First-principles data

Crystal & Symmetry & Case & Theory & Remark & Result & measured \\
\hline
YSeO & Cmce & on the lattice of YSO & GGA-PBEsol & - & calculated energy gap 0.00 eV & - \\
Mg$_3$SSe$_2$ & P3m1, No. 156 & - & HSE & - & formation energy per atom -1.46 eV per atom & - \\
Pb$_5$S$_3$Se$_2$ & R$\bar{3}$m, No. 166 & - & r²SCAN & doubtful & hole eff. mass (directional harmonic avg.) 0.146 m_0 & - \\
monoclinic SrC$_2$ & - & - & r²SCAN & - & volume 19.3 Å³ per atom & volume = 19.25 Å³/atom (diffraction) \\
Ag$_2$Au$_2$PtPdY$_2$ & C222, No. 21 & - & r²SCAN & - & DOS within ~0.4 eV of E$_F$ 0.419 states/eV per atom; G$_{Hill}$ 34.48 GPa; Hill Young's modulus E$_H$ 94.19 GPa; maximum zone-centre phonon frequency ω$_{max}$ of the modelled cell 197.3 1/cm; alloy formation enthalpy from the I$\bar{4}$m2 parent compounds YPdAuAg and YPtAuAg 0.800 meV/atom; ν$_H$ 0.366 & - \\
HfTeSe & C2/m, No. 12 & -0.75% (100) biaxial strain & r2SCAN+D3(BJ) & - & lattice parameter along the a axis 14.52 Å; lattice constant b 3.842 Å; c 6.632 Å; theoretical density 7.622 g/cm³; nearest-neighbor distance averaged over all atoms 2.730 Å; shortest Te–neighbor distance in the first coordination shell 2.882 Å & - \\
HfAg$_2$BaSe$_2$S$_2$ & C2, No. 5 & - & GGA-PBEsol & - & hole eff. mass (directional harmonic avg.) 0.333 m_0; maximum zone-centre phonon frequency ω$_{max}$ of the modelled cell 349.8 1/cm; alloy formation enthalpy from the I222 parent compounds BaAg$_2$HfSe$_4$ and BaAg$_2$HfS$_4$ 4.227 meV/atom & - \\
Lu$_2$SiO$_5$ & I4$_1$/amd, No. 141 & lattice parameters set to Sc$_2$SiO$_5$ values & mBJ & - & calculated min. direct gap 4.510 eV & unstrained Lu2SiO5 (C2/c): optical gap = 6.6 eV (8 K) \\
NiPt$_2$Co & P$\bar{1}$, No. 2 & - & GGA-PBEsol & - & net magnetization 0.78 μB per atom & - \\
Al$_3$CuTi$_2$ & R$\bar{3}$m, No. 166 & +0.75% (11$\bar{2}$0) biaxial strain & EAM (force field) & doubtful: it relaxed to a cell whose proportions differ from the given one's by over 8%; without LO-TO splitting & maximum zone-center phonon frequency (no LO-TO splitting) 428 1/cm & - \\
CaCs$_2$Cl$_2$I$_2$ & I4/mmm, No. 139 & - & r2SCAN+D4 & - & volume 40.6 Å³ per atom & - \\
Be3CdS4 & P-43m & - & PET-OMat-S (machine-learned potential) & - & alloy formation enthalpy from the F$\bar{4}$3m parent compounds CdS and BeS 111.9 meV/atom & - \\
Ni$_2$PdPtSi$_2$ & P4mm, No. 99 & under uniaxial strain of -0.8% in the [001] direction & GGA-PBEsol & - & intrinsic resistivity at 300 K 10.8 μΩ-cm & - \\
MoYN$_3$ & Cmcm, No. 63 & - & SevenNet-l3i5 (machine-learned potential) & - & bulk elastic modulus 106 GPa & - \\
PdHf$_2$Te$_3$Se$_3$ & R3, No. 146 & - & rVV10 & - & bulk elastic modulus 31 GPa & - \\
Bi$_3$S$_3$O$_2$ & I4/mmm, No. 139 & - & rVV10 & without LO-TO splitting & maximum zone-center phonon frequency (no LO-TO splitting) 489 1/cm & - \\
YAcK$_2$Se$_4$ & P2/m, No. 10 & - & MACE-MPA-0 (machine-learned potential) & - & G$_{Hill}$ 19.38 GPa; Hill Young's modulus E$_H$ 48.41 GPa; ν$_H$ 0.249; polycrystalline longitudinal sound velocity 3.580 km/s; polycrystalline transverse sound velocity 2.070 km/s; Debye temperature from elastic constants 214.2 K & - \\
SnV & I4/mmm, No. 139 & - & vdW-DF3-opt2 & - & DOS within ~0.2 eV of E$_F$ 0.756 states/eV per atom; mean carrier speed at the Fermi energy 3.050 10⁵ m/s; structural energy difference relative to the P6/mmm form 13.24 meV/atom & - \\
AlInSc$_2$N$_4$ & P4mm, No. 99 & +1.5% (001) biaxial strain & HSE & - & ε$_⊥$ (normal to the (001) plane) -1.119 % & - \\
AuIrSc$_4$ & P4/mmm, No. 123 & - & PET-OMat-S (machine-learned potential) & - & bulk elastic modulus 79 GPa & - \\
Ga2NP & Pmm2 & - & GGA-PBEsol & - & volume 15.3 Å³ per atom & - \\
NiPt$_7$ & Fm$\bar{3}$m, No. 225 & - & r2SCAN+rVV10 & - & DOS within ~0.2 eV of E$_F$ 1.389 states/eV per atom; degree of spin polarisation around E$_F$ -31.14 %; maximum local spin moment 1.128 μB & - \\
TaRhCo & P63/mmc & +3% biaxial strain in the (0001) plane & GGA-PBEsol & without LO-TO splitting & maximum zone-center phonon frequency (no LO-TO splitting) 283 1/cm & - \\
GaAlTe$_3$ & Cc, No. 9 & +1% (100) biaxial strain & mTASK & - & calculated energy gap 1.41 eV & - \\
HfIn$_4$O$_8$ & C2/m, No. 12 & - & HSE & - & volume 14.6 Å³ per atom & - \\
NiV$_2$Si$_2$ & Immm, No. 71 & lattice parameters set to Nb$_2$NiSi$_2$ values & r2SCAN+rVV10 & - & DOS within ~0.2 eV of E$_F$ 0.516 states/eV per atom & - \\
AlZnAsS & R3m, No. 160 & +3% (10$\bar{1}$0) biaxial strain, out-of-plane dimension fixed & r2SCAN+D3(BJ) & - & calculated energy gap 1.46 eV & - \\
CdAuLaGe$_2$ & I$\bar{4}$m2, No. 119 & - & MACE-MPA-0 (machine-learned potential) & - & single-crystal elastic constant C44 17.56 GPa; ν$_H$ 0.351; polycrystalline longitudinal sound velocity 3.487 km/s; polycrystalline transverse sound velocity 1.669 km/s; Debye temperature from elastic constants 199.2 K & - \\
AgC$_2$N$_3$ & Cmcm, No. 63 & - & r2SCAN+D3(BJ) & - & average electron effective mass 0.42 m_0 & - \\
Zn$_2$Li$_2$Na$_2$Se$_3$S & Cm, No. 8 & - & r²SCAN & - & formation energy per atom -1.18 eV per atom & - \\
InSn$_2$Au & P4/mmm, No. 123 & - & GGA-PBEsol & without LO-TO splitting & maximum zone-center phonon frequency (no LO-TO splitting) 128 1/cm & - \\
Zn$_3$Ru & Pmmm, No. 47 & - & HSE & doubtful: it includes the strain energy of another functional's geometry & formation energy per atom 0.01 eV per atom & - \\